Simulation summary

Formula & Symmetry & System & lab value & Theory & Remark & Result \\
\hline
RuCo$_{2}$NiRhAl$_{5}$ & Amm2 & - & - & MACE-MPA-0 (machine-learned potential) & - & lowest optical-branch frequency at the BZ center (negative for an imaginary mode) 90.36 cm⁻¹ \\
HgFe & P4/mmm & cell parameters taken from PtFe & - & PBEsol+DMFT & - & highest long-lived on-site d-electron moment in the paramagnetic (PM) phase 1.939 μB; highest instantaneous on-site magnetic moment of the d electrons 2.324 μB \\
Zr$_{2}$InC MAX phase & - & - & - & HSE06 hybrid DFT & - & C$_{33}$ 239.8 GPa; C$_{44}$ 85.36 GPa; ν (Hill average) 0.204; polycrystalline longitudinal sound velocity 6.032 km s⁻¹; S-wave velocity of the polycrystalline material 3.679 km s⁻¹; elastic Debye temperature θ$_{D}$ 459.5 K \\
C$_{2}$H$_{3}$As & Cmc2$_{1}$ & - & - & HSE12 & - & calculated direct band gap 4.380 eV \\
Sn$_{5}$S$_{2}$Se$_{2}$Te & R3m & ε$_{biax}$ = +1.6% in the (10$\bar{1}$0) plane & - & HSE06 hybrid DFT & - & calculated VBM–CBM gap 0.18 eV \\
CsRb$_{3}$Mn$_{2}$Sb$_{4}$ & Amm2 & - & - & DFT (PBEsol) & doubtful & density of states within about 0.2 eV of the Fermi energy 0.555 states/eV per atom \\
Fe$_{2}$CrCSn & P4/mmm & - & - & WC & - & magnetization M 0.78 μB/atom \\
PrAgAl$_{3}$ & I4mm & ε$_{biax}$ = -0.75% in the (100) plane & - & r2SCAN meta-GGA & - & calculated VBM–CBM gap 0.00 eV \\
Cd$_{3}$SeTe$_{2}$ & I4/mmm & external pressure of 3 GPa & - & r2SCAN meta-GGA & - & lattice parameter along the a axis 4.146 angstrom; unit cell dimension c 17.70 angstrom; theoretical density 7.329 g/cm³; avg. NN distance r$_{NN}$ 2.860 angstrom; Cd-site bond length averaged over the 6 nearest neighbours 2.939 angstrom \\
MgHf2Ni9 & P4/mmm & - & - & PET-OMat-S (machine-learned potential) & - & Hill shear modulus 79.77 GPa; Young's modulus (Voigt–Reuss–Hill average) 205.4 GPa; C$_{11}$ 235.0 GPa; C$_{12}$ 124.6 GPa; C$_{13}$ 127.3 GPa; C$_{33}$ 221.8 GPa \\
HfTiS$_{2}$Se$_{2}$ & P$\bar{3}$m1 & ε$_{biax}$ = +0.5% in the (0001) plane & - & HSE06+D3(BJ) & doubtful & calculated VBM–CBM gap 0.33 eV \\
VSb$_{3}$Te$_{8}$ & R$\bar{3}$m & - & - & PBEsol+SOC & - & density of states within about 0.4 eV of the Fermi energy 0.632 states/eV per atom; largest local magnetic moment (spin contribution) 1.487 μB; largest magnitude of the atomic orbital moment μ$_{L}$ 0.032 μB \\
ScPd$_{2}$Ga$_{4}$ & R$\bar{3}$m & -1% strain applied along the [11$\bar{2}$0] axis & - & PET-OMAD-S (machine-learned potential) & - & strain energy per atom 0.531 meV/atom; tension-positive uniaxial stress -0.969 GPa \\
ZnBr3 & C2 & - & - & HSE06 hybrid DFT & doubtful & m$_{e}$* 3.59 m_e \\
CoZr$_{4}$N$_{5}$ & I4/m & ferromagnetic & - & r2SCAN meta-GGA & - & lattice parameter along the a axis 7.185 angstrom; unit cell dimension c 4.527 angstrom; theoretical density 7.019 g/cm³; avg. NN distance r$_{NN}$ 2.233 angstrom \\
brookite (TiO$_{2}$) & - & +0.75% strain applied along the [100] axis & unstrained TiO2 (Pbca): volume = 10.72 Å³/atom (diffraction) & GFN1-xTB (tight binding) & - & mean atomic volume 9.6 Å³ per atom \\
Ni$_{2}$In$_{3}$ & P$\bar{3}$m1 & - & - & PBEsol+DMFT & - & highest long-lived on-site d-electron moment in the paramagnetic (PM) phase 0.046 μB; highest instantaneous on-site magnetic moment of the d electrons 0.954 μB; mass enhancement m*/m 1.215 \\
CuAuInAlTe$_{4}$ & I$\bar{4}$ & ε$_{biax}$ = -0.8% in the (110) plane & - & optPBE-vdW & - & strain energy per atom 1.008 meV/atom; average of the two in-plane principal stresses (tension taken as positive) -0.618 GPa \\
MgRh$_{6}$Ni & C2/m & - & - & DFT (PBEsol) & doubtful: the average over energy may be far from the value at the Fermi level itself, and can even change the other way & density of states within about 0.2 eV of the Fermi energy 1.229 states/eV per atom \\
Sc$_{2}$TiAs$_{3}$ & I4/mmm & - & - & SCAN+rVV10 & - & density of states within about 0.2 eV of the Fermi energy 0.398 states/eV per atom \\
Ag$_{2}$SiO$_{3}$ & P2$_{1}$2$_{1}$2$_{1}$ & +0.8% strain applied along the [010] axis & unstrained Ag2SiO3 (P212121): volume = 13.35 Å³/atom (diffraction) & MACE-MPA-0+D3(BJ) (machine-learned potential) & - & mean atomic volume 13.7 Å³ per atom \\
CrV$_{2}$MoN$_{4}$ & P$\bar{3}$m1 & ε$_{biax}$ = +1% in the (0001) plane & - & r2SCAN meta-GGA & - & perpendicular strain ε$_{⊥}$ along the (0001) normal -0.412 % \\
Sr$_{2}$SnS$_{3}$ & C2/m & - & - & PBEsol+D3 & - & m$_{e}$* 0.42 m_e \\
BaNiSi & P2$_{1}$3 & - & - & PET-OMat-S (machine-learned potential) & without LO-TO splitting & top zone-centre optical mode 301 cm⁻¹ \\